First-principles data

HSE06@PBE run on GaInO3 [R-3c, #167] finished: theoretical Eg = 2.69 eV [measured: GaInO3 (β-Ga2O3 type, C2/m): band gap 3.3 eV (approximate)]
PBEsol run on Au2O3 [Fdd2], at 2 GPa finished: theoretical Eg = 0.92 eV
PBE+D3(BJ) run on NaAlBr4 [Cmmm, #65], in the CuAlBr4 lattice finished: theoretical Eg = 2.65 eV
PBE run on Al2NP [R-3m, #166] finished: theoretical Eg = 0.00 eV
HSE06@PBE run on AlB4N5 [Cm, #8], at p = 4 GPa finished: theoretical Eg = 3.37 eV
HSE06 run on InGaAlP3 [P3m1], on the lattice of InGaAlAs3 finished: theoretical Eg = 1.47 eV
revPBE run on SrAl4 [I4/mmm], -1.5% biaxial strain in the (110) plane finished: theoretical Eg = 0.00 eV
PBEsol run on Na3AsTe4 [P-42_1c, #114] finished: theoretical Eg = 0.00 eV
HSE06 run on Ge6SSe3Te2 [C2/m, #12], at p = 3 GPa finished: theoretical Eg = 0.15 eV
PBEsol+SOC run on WMoN2 [Pmm2] finished: theoretical Eg = 0.00 eV
PBE run on In2GaSb3 [C222] finished: theoretical Eg = 0.00 eV
HSE06@PBE run on Sr2CaMoO6 [I4/m, #87] finished: theoretical Eg = 4.18 eV [measured: Sr2CaMoO6 (P21/c): band gap 2.7 eV (powder, diffuse reflectance)]
PBEsol run on SnO2 [P6_222, #180] finished: theoretical Eg = 1.94 eV [measured: SnO2 (P42/mnm): band gap 3.6 eV (300 K, optical)]
HSE06 run on PbSnCl6 [R3] finished: theoretical Eg = 3.70 eV
HSE06 run on InAl2P3 [P3m1, #156] finished: theoretical Eg = 1.95 eV
HSEsol run on Mg6SiSnGe [Imm2, #44], (010) biaxial strain, ε = +2.4% (remark: doubtful: the step to a band edge, which was taken from another method's bands, may not hold here) finished: theoretical Eg = 0.18 eV
PBEsol run on Ga3AlSb4 [Pmm2] finished: theoretical Eg = 0.29 eV
GLLB-SC run on K2AgAlCl6 [Fm-3m], +0.8% biaxial strain in the (001) plane finished: theoretical Eg = 4.35 eV
PBE run on RbCuScN2 [P-4m2, #115], uniaxial strain ε = +3% along [100] finished: theoretical Eg = 0.00 eV
PBE run on Al2AsSb [R3m], at 2 GPa finished: theoretical Eg = 0.47 eV
PBE run on TaW7 [C2/m, #12], (001) biaxial strain, ε = -1.5% finished: theoretical Eg = 0.00 eV
r2SCAN+rVV10 run on Y2ScGaN4 [R3m, #160], in the Y2ScInN4 lattice finished: theoretical Eg = 1.07 eV
HSE06@PBE run on BaSeO3 [P2_1/m, #11] finished: theoretical Eg = 5.13 eV
B3LYP run on CuPt-ordered GaP0.5As0.5 [R3m, #160] finished: theoretical Eg = 2.24 eV [measured: GaP0.5As0.5 (alloy, F-43m): band gap 2.0 eV (300 K)]